First-principles data

Compound	Symmetry	observed	Functional	Volume [Å³ per atom]
MgHfSn2	R-3m, no. 166	-	r²SCAN	22.7
SrIrRh2Ga4	R-3m, no. 166	-	r²SCAN	17.9
Hf5Zn2Ga	I4/mmm	-	HSE	19.3
Hf4Ti8Bi3Sb	Cm	-	PET-MAD-S 1.6 (machine-learned potential)	20.3
Ru2PtNiSi4	Amm2, no. 38	-	N12	12.9
CdHg2Se3	Cmc2_1, no. 36	-	DFT-LDA	27.7
CaPdIn2	Cmcm, no. 63	-	r²SCAN	22.7
KRbCo4Se4	Cmmm, no. 65	-	GGA-PBEsol	19.3
Mo2Si3Ge	Amm2, no. 38	-	r²SCAN	13.8
Ti8CoNi3	C2/m, no. 12	-	EAM (force field)	15.4
silver indium diselenide	Fdd2, no. 43	AgInSe2 (I-42d): volume = 27.00 Å³/atom (diffraction)	PET-OMat-S (machine-learned potential)	29.0
Ir5Co	P2/m	-	PET-OMat-S (machine-learned potential)	13.9
SnTe3	P4/mmm, no. 123	-	DFT-LDA	31.0
RbKCd2As2	P-3m1, no. 164	-	PET-OMat-S (machine-learned potential)	32.6
Ru3RhPt2	P3m1, no. 156	-	GGA-PBEsol	14.0
SrPbHf2O6	Cm, no. 8	-	HSE	15.0
Ni7PtSi4	I-42m, no. 121	-	GGA-PBEsol	12.5
cobalt metal	P6/mmm, no. 191	Co (Fm-3m): volume = 11.17 Å³/atom (diffraction)	optPBE-vdW	11.1
CdYCu	P-62m, no. 189	-	HSEsol	20.4
VS2H	R3m, no. 160	-	MACE-MPA-0+D3(BJ) (machine-learned potential)	13.9
PdGeBi	C2/m, no. 12	-	r²SCAN	22.4
InAl5Sb5As	Pm, no. 6	-	DFT-LDA	28.2
MgHg2Zn2Se5	I-4m2	-	r²SCAN	26.0
VNiGe	P21/m	-	GGA-PBEsol	12.4
NiSn3	P6_3/m, no. 176	-	r²SCAN	21.8
MgYGe	I4/mmm, no. 139	-	GGA-PBEsol	21.7
zinc blende gallium bismide	-	-	PET-MAD-S 1.6 (machine-learned potential)	32.1
FeCoPd2Ni5	Cm, no. 8	-	EAM (force field)	12.0
In3Al2P4As	Imm2, no. 44	-	PET-OMat-S (machine-learned potential)	24.6
CaMgZnGe2	F222, no. 22	-	PET-OMAD-S (machine-learned potential)	20.1
Ti2F3I3	Amm2, no. 38	-	rev-vdW-DF2	27.0
ScCo6Ge4Si2	P6/mmm, no. 191	-	r²SCAN	12.4